First-principles data

- SnSiC (No. 164), -3% uniaxial strain parallel to [1-100]: r2SCAN meta-GGA lattice constant a 3.578 Å, lattice constant c 9.312 Å, density 5.018 g/cm³, mean distance to the nearest neighbour 2.014 Å, shortest distance from C to its first shell of neighbours 1.556 Å, longest distance from C to its first shell of neighbours 1.556 Å
- anti-La2O3-type Mg3Sb2: r2SCAN meta-GGA lattice constant a 4.567 Å, lattice constant c 7.244 Å, density 4.016 g/cm³, mean distance to the nearest neighbour 2.879 Å, shortest distance from Sb to its first shell of neighbours 2.821 Å, longest distance from Sb to its first shell of neighbours 3.113 Å; vs observed: a = 4.568, c = 7.229 Å (α), density 4.088 g/cm³ (α)
- PdCo2Y3 (No. 123): r2SCAN meta-GGA lattice constant a 3.430 Å, lattice constant c 10.26 Å, density 6.753 g/cm³, mean distance to the nearest neighbour 2.941 Å, mean distance from Pd to its 8 nearest neighbours 3.014 Å
- NbS2F2 (No. 2), P = 4 GPa: r²SCAN+D3(BJ) lattice constant a 5.188 Å, lattice constant b 5.798 Å, lattice constant c 6.397 Å, density 4.263 g/cm³, mean distance to the nearest neighbour 2.065 Å, shortest distance from Nb to its first shell of neighbours 2.099 Å
- MoW5N6 (No. 156): DFT (PBEsol) lattice constant a 2.893 Å, lattice constant c 19.10 Å, density 13.18 g/cm³, mean distance to the nearest neighbour 1.982 Å
- ThK2I6 (No. 162): r²SCAN+D3(BJ) lattice constant a 8.451 Å, lattice constant c 7.076 Å, density 4.066 g/cm³, mean distance to the nearest neighbour 3.175 Å, mean distance from I to its 3 nearest neighbours 3.352 Å
- orthorhombic IrV, -1.5% uniaxial strain parallel to [100]: r2SCAN meta-GGA lattice constant a 5.657 Å, lattice constant b 6.779 Å, lattice constant c 2.817 Å, density 14.95 g/cm³, mean distance to the nearest neighbour 2.475 Å, shortest distance from Ir to its first shell of neighbours 2.638 Å; vs observed: IrV (Cmmm): a = 5.791, b = 6.756, c = 2.796 Å (diffraction, on the paper's own axes)
- rock-salt magnesium selenide (No. 225): r2SCAN meta-GGA lattice constant a 5.464 Å, density 4.205 g/cm³, mean distance to the nearest neighbour 2.732 Å, mean distance from Mg to its 6 nearest neighbours 2.732 Å; vs observed: a = 5.45 Å (rock-salt, 298 K), density 4.2 g/cm³ (rock salt)
- Ag2Sr2AsPO8 (No. 38): r2SCAN meta-GGA lattice constant a 7.177 Å, lattice constant b 5.983 Å, lattice constant c 9.539 Å, density 5.066 g/cm³, mean distance to the nearest neighbour 1.843 Å, mean distance from Ag to its 2 nearest neighbours 2.344 Å
- CuLaS2 (No. 156): HSE06 hybrid DFT lattice constant a 4.135 Å, lattice constant c 6.250 Å, density 4.784 g/cm³, mean distance to the nearest neighbour 2.479 Å, shortest distance from La to its first shell of neighbours 2.804 Å, longest distance from La to its first shell of neighbours 2.949 Å; vs observed: CuLaS2 (monoclinic, P21/c): density 5.29 g/cm³ (single crystal, directly measured density)
- Ti3Pd5 (P4/mmm), -0.8% biaxial strain in the (110) plane: r2SCAN meta-GGA lattice constant a 3.273 Å, lattice constant c 11.36 Å, density 9.224 g/cm³, mean distance to the nearest neighbour 2.642 Å, shortest distance from Ti to its first shell of neighbours 2.592 Å, longest distance from Ti to its first shell of neighbours 3.273 Å; vs observed: unstrained Ti3Pd5 (tetragonal tP8, P4/mmm): a = 3.263, c = 11.436 Å
- alpha-stannous sulfide, (100) biaxial strain, ε = -1%: r2SCAN meta-GGA lattice constant a 11.47 Å, lattice constant b 3.919 Å, lattice constant c 4.501 Å, density 4.950 g/cm³, mean distance to the nearest neighbour 2.634 Å, shortest distance from S to its first shell of neighbours 2.634 Å; vs observed: SnS (Pnma): a = 11.4, b = 4.091, c = 4.21 Å (diffraction, on the paper's own axes); unstrained SnS (Pnma): density 5.08 g/cm³ (288 to 298 K)